{"formula": "W2NbAl9", "sg": "P-1", "xc": "MACE-MPA-0 (machine-learned potential)", "remark": "doubtful", "cell volume per atom [Å3/atom]": 14.7}
{"formula": "rocksalt PbSe", "sg": "Fm-3m", "xc": "DFT-PBE", "cell volume per atom [Å3/atom]": 29.9, "expt.": "volume = 28.67 Å³/atom (298 K, diffraction)"}
{"formula": "TiNb2MoCo8", "sg": "P-4m2", "xc": "PET-OMat-S (machine-learned potential)", "cell volume per atom [Å3/atom]": 12.4}
{"formula": "LiInTe2", "sg": "R3m", "case": "-1% biaxial strain in the (0001) plane", "xc": "DFT-PBEsol", "cell volume per atom [Å3/atom]": 31.5}
{"formula": "Na2Zn2O3", "sg": "P43212", "xc": "DFT-r2SCAN", "cell volume per atom [Å3/atom]": 12.7, "expt.": "Na2Zn2O3 (P21/c): volume = 12.91 Å³/atom (diffraction)"}
{"formula": "Cu2ClI", "sg": "P3m1", "xc": "DFT-PBEsol", "cell volume per atom [Å3/atom]": 22.5}
{"formula": "ZrPtSi", "sg": "F-43m", "xc": "optB88-vdW", "cell volume per atom [Å3/atom]": 19.3, "expt.": "ZrPtSi (Pnma): volume = 16.17 Å³/atom (295 K, diffraction)"}
{"formula": "AlTaO4", "sg": "I-4m2", "xc": "DFT-PBE", "cell volume per atom [Å3/atom]": 11.6, "expt.": "AlTaO4 (C2/m): volume = 11.73 Å³/atom (diffraction)"}
{"formula": "Cs2HF", "sg": "R-3m", "case": "+1.2% [0001] uniaxial strain", "xc": "PET-OMAD-S+D3(BJ) (machine-learned potential)", "cell volume per atom [Å3/atom]": 26.8}
{"formula": "Li6NBr3", "sg": "Fm-3m", "case": "under 16 GPa pressure", "xc": "SevenNet-0 (machine-learned potential)", "cell volume per atom [Å3/atom]": 13.0, "expt.": "Li6NBr3 (Fm-3m) at ambient pressure: volume = 17.59 Å³/atom (diffraction)"}
{"formula": "KHgSb", "sg": "P63/mmc", "case": "-3% uniaxial strain along [1-100]", "xc": "DFT-PBE", "cell volume per atom [Å3/atom]": 36.6}
{"formula": "MgTl2CrF7", "sg": "Ima2", "xc": "PBE+U", "cell volume per atom [Å3/atom]": 15.9}
{"formula": "FeSi-type RuSi", "sg": "P213", "xc": "DFT-PBE", "cell volume per atom [Å3/atom]": 13.3}
{"formula": "Ni", "xc": "DFT-r2SCAN", "cell volume per atom [Å3/atom]": 10.5, "expt.": "volume = 10.94 Å³/atom (293 K, diffraction)"}
{"formula": "CaCu5-type LaNi5", "xc": "DFT (LDA)", "remark": "doubtful", "cell volume per atom [Å3/atom]": 13.2, "expt.": "volume = 14.42 Å³/atom (diffraction)"}
{"formula": "Tl3AsSe2S", "sg": "Cm", "xc": "DFT (LDA)", "cell volume per atom [Å3/atom]": 26.1}